Crystal & Space group & System & experimental value & Functional & Remark & Result \\
\hline
RuCu3Al8 & C2 & - & - & GGA-PBEsol & - & average of the 10 shortest interatomic distances from the Ru site 2.542 Å \\
Li$_{2}$CuBr$_{3}$ & P-3m1 & - & - & PBE+D3(BJ) & - & lowest Γ-point phonon frequency excluding acoustic modes (imaginary reported as negative) 50.84 cm^-1 \\
Ti$_{4}$TaW$_{3}$C$_{4}$ & Cm & +3% biaxial strain parallel to (001) & - & PET-MAD-S 1.6 (machine-learned potential) & - & E$_{strain}$ 27.06 meV atom⁻¹; average in-plane stress (tensile positive) 10.82 GPa \\
TaTi$_{3}$Si$_{3}$Ge & Pmm2 & +1.2% biaxial strain parallel to (001) & - & MACE-MPA-0 (machine-learned potential) & - & atomic volume 15 A^3/atom \\
SnSiO4 & C2 & - & - & GGA-PBEsol & - & conduction-band effective mass 0.63 mₑ \\
ordered ZnS$_{0.5}$Se$_{0.5}$ & P-4m2 & - & - & GW (G0W0@PBE) & - & computed lowest direct bandgap 2.662 eV \\
La$_{5}$Bi$_{3}$ & P6$_{3}$/mcm & - & - & SCAN & doubtful: it includes the strain energy of another functional's geometry & formation energy per atom -1.0 eV atom⁻¹ \\
wurtzite AlAs & P6$_{3}$mc & - & - & GGA-PBE & doubtful: it includes the strain energy of another functional's geometry & energy relative to zinc blende 5.66 meV atom⁻¹ \\
ZrO2 & P42/nmc & - & volume 11.16 Å³/atom (diffraction) & LAK & - & atomic volume 12 A^3/atom \\
HfTi3Si4 & Pmmm & - & - & GGA-PBEsol & - & d$_{max}$ from Si to its first coordination shell 2.903 Å \\
Y$_{3}$AlO$_{6}$ & Cm & - & - & GGA-PBE & doubtful & directionally averaged hole effective mass (harmonic mean) 2.761 mₑ \\
LuAlO$_{3}$ & R3m & - & - & GGA-PBEsol & - & computed electronic band gap 3.6 eV \\
ordered Hf$_{0.5}$Zr$_{0.5}$Cl$_{4}$ & P-1 & -3.6% (100) biaxial strain, out-of-plane dimension fixed & - & HSE06@PBE & - & computed electronic band gap 5.1 eV \\
rock-salt RbI & Fm-3m & - & band gap 6.1 eV (rocksalt) & HSE & - & computed lowest direct bandgap 4.615 eV \\
ordered WSe$_{0.5}$Te$_{1.5}$ & P-3m1 & - & - & vdW-DF-cx & doubtful: it includes the strain energy of another functional's geometry & energy per atom referenced to the P3m1-ordered phase with 7% unlike pairs 1.306 meV atom⁻¹ \\
WS$_{3}$ & Cmcm & - & - & GGA-PBEsol & - & formation energy per atom 0.0 eV atom⁻¹ \\